Computed values

YGa₃Al₄N₈ (space group Cm, #8)
functional: MACE-MPA-0 (machine-learned potential)
heat of formation: -1.03 eV/atom

CsInCl4 (space group P42/nmc), -2.25% biaxial strain in the (001) plane
functional: DFT-PBEsol
remark: doubtful
hole effective mass m_h* harmonically averaged over directions: 1.587 m0

LuH₃O₃ (space group P6₃, #173)
functional: DFT-PBEsol
static dielectric constant: 19.8

PbBi₂Te₄ (space group I4̄m2, #119), at 1.5 GPa
functional: DFT-PBE
V/N: 35.7 Å³/atom

MoRu₂Ir₂Al₄ (space group P3m1, #156), uniaxial strain ε = +3% along [0001]
functional: SCAN
density of states N(E) averaged over approximately E_F ± 0.2 eV: 0.647 states/eV per atom
E(ε) − E(0): 5.817 meV/atom
longitudinal stress in uniaxial tension (+) or compression (−): 3.770 GPa

In₄Te₂SeS (space group P3m1, #156), uniaxial strain ε = +0.5% along [112̄0]
functional: PBE+D3(BJ)
remark: doubtful: the gap is so narrow that the bands may be crossed or inverted
calculated smallest valence-to-conduction band gap at the same k-point: 0.141 eV

Ga₅AlP₆ (space group Cm, #8), +1% isotropic strain within the (001) plane
functional: PET-OMAD-S+D3(BJ) (machine-learned potential)
E(ε) − E(0): 2.222 meV/atom
average in-plane stress (tensile positive): 1.789 GPa

InCuNiSn (space group Pmn2₁, #31), cell parameters taken from AgCuNiSn
functional: rev-vdW-DF2
density of states N(E) averaged over approximately E_F ± 0.2 eV: 0.373 states/eV per atom

ordered Si₀.₅Ge₀.₅ (space group Pmma, #51)
functional: DFT-PBE
min. optical phonon freq. at Γ (imag. as negative): 98.47 1/cm

ordered Zr₀.₂₅Ti₀.₇₅O₂ (space group Pm, #6)
functional: rigid-ion Morse (force field)
V/N: 17.7 Å³/atom

Al2NP (space group P3m1)
functional: DFT-PBEsol
V/N: 14.9 Å³/atom

ordered Hg₀.₅Zn₀.₅S (space group R3m, #160)
functional: PBE+D3(BJ)
V/N: 22.7 Å³/atom

ZrOHCl (space group Pmm2, #25), -0.8% isotropic strain within the (001) plane
functional: DFT-PBE
V/N: 14.2 Å³/atom

Ga₂AlBAs₄ (space group P3m1, #156)
functional: PET-OMAD-S (machine-learned potential)
C44: 36.87 GPa

SnGeSi2O8 (space group C2), -1% biaxial strain in the (010) plane
functional: DFT-PBE
calculated VBM–CBM gap: 3.31 eV

Ti2CSi (space group Pmm2), +2.4% biaxial strain in the (001) plane
functional: DFT-PBEsol
lattice constant a: 2.864 angstrom
unit-cell parameter b: 3.027 angstrom
c-axis lattice parameter: 6.329 angstrom
density ρ: 4.110 g/cc
average nearest-neighbour interatomic distance: 2.276 angstrom
shortest Ti–neighbor distance in the first coordination shell: 2.114 angstrom

theta-TaN (space group P6̄m2, #187), uniaxial strain ε = +1.6% along [11̄00]
functional: DFT-PBEsol
V/N: 10.8 Å³/atom
expt.: unstrained TaN (P-6m2): volume 10.78 Å³/atom (diffraction)

Na₂In₂S₃ (space group C2/m, #12), +1.6% isotropic strain within the (010) plane
functional: DFT-PBE
V/N: 26.1 Å³/atom

ordered ReSe₁.₅S₀.₅, freestanding sheet, under an in-plane biaxial strain of +1.5%
functional: DFT-PBE
hole effective mass m_h* harmonically averaged over directions: 0.950 m0

Pb₂TiHfO₆ (space group P4/mmm, #123), at 8 GPa
functional: LDA+U
hole effective mass m_h* harmonically averaged over directions: 0.413 m0

NbWCN (space group Pmm2, #25)
functional: DFT-PBE
density ρ: 11.69 g/cc
average nearest-neighbour interatomic distance: 2.214 angstrom
lattice constant a: 2.862 angstrom
unit-cell parameter b: 2.946 angstrom
c-axis lattice parameter: 5.102 angstrom
average Nb-site bond length (6 nearest neighbors): 2.234 angstrom

MnBi₂S₄, freestanding sheet
functional: DFT-PBEsol
electron affinity χ: 4.70 eV

beta-quartz SiO₂, uniaxial strain ε = -0.75% along [11̄00]
functional: DFT-r2SCAN
calculated smallest valence-to-conduction band gap at the same k-point: 6.469 eV
expt.: unstrained SiO2 (P42/mnm): optical gap 8.75 eV (single crystal, 290 K, optical absorption threshold)

NbPtSe₄ (space group P2/m, #10)
functional: PBE+D3(BJ)
V/N: 21.4 Å³/atom